Formula; Space group; Case; Theory; Calculated band gap [eV]; measured
NiSbAs; P21/c; on the lattice of IrSbAs; HSE03; 0.00; -
Ba2Sr2P2O; I4/mmm; +2% biaxial strain in the (001) plane; evGW0@r²SCAN; 1.50; -
2H-MoTe2; P63/mmc; -0.5% uniaxial strain along [1-100]; r²SCAN0; 1.90; unstrained MoTe2 (2H hexagonal, P63/mmc): band gap 0.83 eV
intermetallic Y3PdCu2; P4/mmm; -; GGA-PBEsol; 0.00; -
CaAl2SiGeO8; P3; -; evGW0@r²SCAN; 7.76; -
Hf4C2AsSe; P-6m2; -; PBEsol+SOC; 0.00; -
Rb6Au4BrCl; I4/mmm; on the lattice of Cs6Au4BrCl; HSE06 hybrid DFT; 1.45; -
Ba2Sb2O5; P21/c; -; HSE06 hybrid DFT; 2.74; -
Ba2MgCdAu4Zn4; C2/m; on the lattice of Ba2MgInAu4Zn4; HISS; 0.00; -
scandium zirconium zinc nitride Sc2ZrZnN; P4/mmm; -; r2SCAN meta-GGA; 0.00; -
Pd2In; R3m; -; DFT-LDA; 0.00; -
Cd3Zn2S4Se; R3m; -0.5% uniaxial strain along [11-20]; HSE06 hybrid DFT; 1.71; -
La2SSeH2; P-3m1; -; HSE06 hybrid DFT; 2.92; -
Cd2Sn2AsSb3; C2; +3% uniaxial strain along [100]; GAM; 0.00; -
Be2Zn2S3Se; Pm; -; GGA-PBEsol; 2.47; -
thallium scandium sulfide TlScS2; P63/mmc; -; GGA-PBEsol; 0.75; band gap 1.51 eV (optical)